First-principles data

Formula & Symmetry & System & Functional & Remark & Result & expt. \\
\hline
SrGaAlS4 & P4/nbm & on the lattice of SrGaAlSe4 & r2SCAN meta-GGA & - & lowest optical-branch frequency at the BZ center (negative for an imaginary mode) 43.14 cm-1; relative permittivity εr (electronic contribution, averaged over directions) 4.203; mean long-wavelength refractive index 2.050; Δn (ne − no) 0.198 & - \\
cubic LaN (lanthanum nitride) & #217 & - & SOGGA & - & V/N 27.4 Å^3/atom & LaN (Fm-3m): volume = 18.62 Å³/atom (diffraction) \\
Al3P2As & I-4m2 & at 3 GPa & DFT (PBEsol) & without LO-TO splitting & top zone-centre optical mode 451 cm-1 & - \\
cubic MgGaBi & #216 & - & PET-OMat-S (machine-learned potential) & - & K0 39 GPa & - \\
orthorhombic YScIn2N4 & #25 & -2% uniaxial strain parallel to [001] & DD-RSH-CAM & - & calculated energy band gap 2.53 eV & - \\
orthorhombic BaAu2SnSe4 & #23 & - & DFT-LDA & - & calculated energy band gap 0.67 eV & - \\
tetragonal Cd4SSeTe2 & #111 & [001]–[100] shear strain: +2.25% & PET-OMAD-S+D3(BJ) (machine-learned potential) & - & lowest optical-branch frequency at the BZ center (negative for an imaginary mode) 28.37 cm-1 & - \\
orthorhombic calcium metagermanate perovskite & - & -0.5% uniaxial strain parallel to [001] & r2SCAN meta-GGA & - & lowest optical-branch frequency at the BZ center (negative for an imaginary mode) 151.0 cm-1; relative permittivity εr (electronic contribution, averaged over directions) 4.069; mean long-wavelength refractive index 2.017 & - \\
tetragonal CaRu2Al3 & #123 & - & SevenNet-0 (machine-learned potential) & without LO-TO splitting & top zone-centre optical mode 357 cm-1 & - \\
trigonal Cd2MgS2Te & #156 & - & rSCAN & - & hole conductivity effective mass (directional harmonic mean) 0.308 m₀ & - \\
orthorhombic Ga2BiSbO8 & #71 & keeping the Al2BiSbO8 lattice & TPSS & - & calculated min. direct gap 0.631 eV & - \\
tetragonal Pt3Ni2Au & #123 & under 5 GPa & DFT (PBEsol) & - & V/N 13.6 Å^3/atom & - \\